Task: estimate the PET-OMAD-S (machine-learned potential) result for Zr2IrP (0 1 0) in P2_1/m, No. 11 (slab thickness = 7.6 Å).
Answer: specific surface energy 1.95 J/m2

Q: What does r2SCAN meta-GGA give for V2W7 in P-3m1?
A: The near-Fermi-level density of states (DOS, window half-width ≈ 0.4 eV) is 0.411 states/eV per atom.

Task: estimate the DFT (PBEsol) result for TaCoNiAl in F-43m.
Answer: near-Fermi-level density of states (DOS, window half-width ≈ 0.4 eV) 0.880 states/eV per atom

Task: estimate the DFT (PBEsol) result for a (100) film of Pt2AgZn2 (about 7 Å thick, orientation given in the ordered crystal's axes, with palladium in place of the outermost platinum).
Answer: near-Fermi-level density of states (DOS, window half-width ≈ 0.2 eV) 0.335 states/eV per atom

Task: estimate the r2SCAN+D3(BJ)-ATM+SOC result for substitutional hafnium on the indium site in phi-AgIn2 in I4/mcm, No. 140 (1 of 16 replaced).
Answer: near-Fermi-level density of states (DOS, window half-width ≈ 0.4 eV) 0.405 states/eV per atom

Q: What does MACE-MPA-0 (machine-learned potential) give for VRh2Ga (1 0 0) in I4/mmm, No. 139 (slab thickness = 5.9 Å)?
A: The specific surface energy is 1.91 J/m2.

Task: estimate the DFT (PBEsol) result for substitutional copper on the cobalt site (next to 4 Al and 4 Co) in Co3Al in Fm-3m, No. 225 (1 of 24 replaced).
Answer: substitutional energy 0.40 eV

Task: estimate the SevenNet-0+D3(BJ) (machine-learned potential) result for BiInSb2Te6 in Pm, No. 6 (remark: without LO-TO splitting).
Answer: maximum zone-center phonon frequency (no LO-TO splitting) 155 1/cm

Q: What does BEEF-vdW give for a substitutional magnesium atom in nickel in Fm-3m, No. 225 (1 of 27 replaced)?
A: The near-Fermi-level density of states (DOS, window half-width ≈ 0.4 eV) is 1.486 states/eV per atom, the spin polarization near EF is -67.99 %, the total magnetic moment per cell is 15.3 Bohr magnetons and the largest atomic spin magnetic moment is 0.653 Bohr magnetons.

Task: estimate the HSE06 hybrid DFT result for rubidium hydrosulfide (0 1 0) in P2_1/m, No. 11 (slab thickness = 10.1 Å).
Answer: E_vac − E_CBM 1.41 eV

Task: estimate the HISS result for a neutral native gallium interstitial in La5Pd2Ga in Fmmm, No. 69 (supercell of 32 atoms).
Answer: near-Fermi-level density of states (DOS, window half-width ≈ 0.4 eV) 0.741 states/eV per atom

Q: What does r2SCAN+D3(BJ) give for a neutral Zn interstitial in MgHgZnS3 in P3m1 (48-atom cell, from the pure elements)?
A: The energy of formation is 1.22 eV.

Experimentally, MgGeO3 (Pbca) has an optical gap of 5.68 eV (polycrystal, 295 K, diffuse reflectance).
Task: estimate the HSE12s result for ilmenite-type magnesium metagermanate in R-3, No. 148.
Answer: calculated largest energy gap near the Fermi level 6.208 eV and calculated HOMO-LUMO energy gap ΔEHL 6.208 eV

Experiment gives Cd0.5Zn0.5S0.5Se0.5 (wurtzite, P63mc) a band gap of 2.43 eV (film, 300 K, optical transmission).
Task: estimate the HSE06 hybrid DFT result for a neutral selenium monovacancy (site 2 of 4) in CdZnSSe in Pm, No. 6 (supercell of 32 atoms).
Answer: calculated largest energy gap near the Fermi level 2.068 eV and calculated HOMO-LUMO energy gap ΔEHL 2.068 eV

Q: What does HISS give for PtPdZn4 in C2/m?
A: The calculated electronic band gap is 0.00 eV.

Task: estimate the DFT-LDA result for the (010) surface of Rb2AgTaS4 in Fddd (13.5 Å film).
Answer: E_vac − E_CBM 2.86 eV

Q: What does r2SCAN meta-GGA give for a neutral indium antisite on the tin site (site 1 of 3) in La2Pd3InSn4 in P-4m2, No. 115 (supercell of 30 atoms)?
A: The near-Fermi-level density of states (DOS, window half-width ≈ 0.4 eV) is 0.371 states/eV per atom.

Task: estimate the r2SCAN meta-GGA result for Ru2Rh2Co3 (11-20) in R3m, No. 160 (slab thickness = 5.2 Å) (remark: doubtful).
Answer: mean NN distance 2.434 angstrom, height difference between the highest and lowest nuclei in the film 3.903 angstrom and shortest interatomic distance 2.311 angstrom

Q: What does r2SCAN+SOC give for the (110) surface of Ta5Pd in P4/mmm (9.3 Å film)?
A: The near-Fermi-level density of states (DOS, window half-width ≈ 0.2 eV) is 1.013 states/eV per atom.

Q: What does HSE03 give for a neutral Nb-on-Cr antisite in CrNbCN in R3m (28-atom cell)?
A: The total magnetic moment per cell is 11.28 Bohr magnetons and the largest atomic spin magnetic moment is 2.360 Bohr magnetons.

Q: What does HSE06 hybrid DFT give for Ni5AlSeS in Cmcm, No. 63 (remark: doubtful: it includes the strain energy of another functional's geometry)?
A: The E_f is -0.45 eV atom⁻¹.

Task: estimate the PET-OMat-S (machine-learned potential) result for Zr3Ni4Si2 in P-62m, No. 189.
Answer: average volume per atom 14.9 A^3/atom

Task: estimate the HISS result for substitutional titanium on the scandium site in ScInGaN3 in P-3m1, No. 164 (1 of 8 replaced) (remark: doubtful).
Answer: calculated largest energy gap near the Fermi level 2.054 eV

Task: estimate the DFT (PBEsol) result for a (10-11) film of Ti2Ta (thickness ~9 Å, Zr replacing the outermost Ti atoms).
Answer: mean NN distance 2.740 angstrom, thickness between the outermost atoms 7.339 angstrom and nearest-neighbour separation between a substitutional atom and the host film 2.791 angstrom